PBE run on atokite (Pd3Sn) finished: mean atomic volume = 16.5 A^3/atom [experiment: volume 15.71 Å³/atom (diffraction)]
GFN1-xTB (tight binding) run on CuAu-ordered AlAs2Ga [#115], -3.6% uniaxial strain along [001] finished: mean atomic volume = 22.6 A^3/atom
r2SCAN run on L12 Pt3Y [#221] finished: mean atomic volume = 17.2 A^3/atom [experiment: volume 16.84 Å³/atom (diffraction)]
PET-OMAD-S (machine-learned potential) run on Ga3Ge2H3SiSr3 [#146] finished: mean atomic volume = 18.4 A^3/atom
r2SCAN run on AlB2-type zirconium diboride [#191], at 2.5 GPa finished: mean atomic volume = 10.2 A^3/atom [experiment: ZrB2 (P6/mmm) at ambient pressure: volume 10.18 Å³/atom (diffraction)]
PET-OMAD-S (machine-learned potential) run on MoN4Zr3 [#187] finished: mean atomic volume = 11.2 A^3/atom
PBEsol run on B2 LuAu [Pm-3m], -1.5% biaxial strain in the (001) plane finished: mean atomic volume = 20.7 A^3/atom [experiment: unstrained LuAu (Pm-3m): volume 21.35 Å³/atom (diffraction)]
r2SCAN run on TaTiWC3 [I4mm] finished: mean atomic volume = 10.6 A^3/atom
Stillinger-Weber (force field) run on zinc-blende CdTe [F-43m], -0.5% biaxial strain in the (110) plane finished: mean atomic volume = 34.2 A^3/atom [experiment: unstrained CdTe (F-43m): volume 34.01 Å³/atom (diffraction)]
PBEsol run on MgCNi3 [Pm-3m] finished: mean atomic volume = 10.7 A^3/atom
PBEsol run on zincblende cadmium(II) sulfide finished: mean atomic volume = 24.8 A^3/atom [experiment: volume 24.81 Å³/atom (diffraction)]
r2SCAN run on α-aluminium hydride, +1% biaxial strain in the (10-10) plane finished: mean atomic volume = 8.4 A^3/atom [experiment: unstrained AlH3 (Pnnm): volume 9.52 Å³/atom (293 K, diffraction)]
PBEsol run on gold (Au), +3% biaxial strain in the (110) plane finished: mean atomic volume = 17.5 A^3/atom [experiment: unstrained Au (Fm-3m): volume 16.88 Å³/atom (293 K, diffraction)]
PET-OMat-S (machine-learned potential) run on AsNbSi [#129], at 4 GPa finished: mean atomic volume = 16.0 A^3/atom [experiment: AsNbSi (P4/nmm) at ambient pressure: volume 16.04 Å³/atom (diffraction)]
PET-OMat-S+D3(BJ) (machine-learned potential) run on gallium(III) arsenide (GaAs) finished: mean atomic volume = 23.0 A^3/atom [experiment: volume 22.59 Å³/atom (diffraction)]
r2SCAN+D3(BJ) run on antifluorite Na2Se [Fm-3m] finished: mean atomic volume = 25.3 A^3/atom [experiment: volume 26.31 Å³/atom (diffraction)]
PBEsol run on LaAl2Sb2 [P-3m1] finished: mean atomic volume = 26.1 A^3/atom
PBEsol run on dolomite-type B2MgO6Sn finished: mean atomic volume = 9.6 A^3/atom [experiment: volume 9.55 Å³/atom (diffraction)]
PET-OMat-S (machine-learned potential) run on GeNaZn [#129] finished: mean atomic volume = 21.1 A^3/atom
PBEsol run on KO2Sc [#166] finished: mean atomic volume = 13.5 A^3/atom
SevenNet-0 (machine-learned potential) run on beta-brass (CuZn) [#221] finished: mean atomic volume = 13.0 A^3/atom [experiment: volume 12.77 Å³/atom (diffraction)]
Stillinger-Weber (force field) run on Cd2HgS3 [#44] finished: mean atomic volume = 24.9 A^3/atom
r2SCAN run on fcc Ir [Fm-3m], at 2.5 GPa finished: mean atomic volume = 14.1 A^3/atom [experiment: Ir (Fm-3m) at ambient pressure: volume 14.15 Å³/atom (diffraction)]
PBEsol run on Al2Ge2La [#164] finished: mean atomic volume = 22.0 A^3/atom [experiment: volume 22.43 Å³/atom (diffraction)]
GFN1-xTB (tight binding) run on β-tin, at 6 GPa finished: mean atomic volume = 21.1 A^3/atom [experiment: Sn (I41/amd) at ambient pressure: volume 27.06 Å³/atom (298 K, diffraction)]
PET-OMAD-S (machine-learned potential) run on Pt2Sc [#227] finished: mean atomic volume = 17.0 A^3/atom
rigid-ion Morse (force field) run on rutile stannic oxide [#136], at 8 GPa finished: mean atomic volume = 11.6 A^3/atom [experiment: SnO2 (P42/mnm) at ambient pressure: volume 11.91 Å³/atom (diffraction)]
GFN1-xTB (tight binding) run on indium(III) phosphide (InP), at 2 GPa finished: mean atomic volume = 25.9 A^3/atom [experiment: InP (F-43m) at ambient pressure: volume 25.27 Å³/atom (diffraction)]
PET-OMAD-S (machine-learned potential) run on cadmium metaarsenate (CdAs2O6) [#162], +0.75% uniaxial strain along [0001] finished: mean atomic volume = 11.4 A^3/atom [experiment: unstrained CdAs2O6 (P-31m): volume 10.91 Å³/atom (293 K, diffraction)]
SevenNet-0 (machine-learned potential) run on Al2N3Sc [#119], -0.5% uniaxial strain along [110] finished: mean atomic volume = 11.9 A^3/atom
PET-OMAD-S (machine-learned potential) run on AlAsInP [#25], -1.5% biaxial strain in the (001) plane finished: mean atomic volume = 23.7 A^3/atom
SCC-DFTB (tight binding) run on β-tin Si [I41/amd] finished: mean atomic volume = 16.6 A^3/atom [experiment: Si (Fd-3m): volume 20.02 Å³/atom (300 K, diffraction)]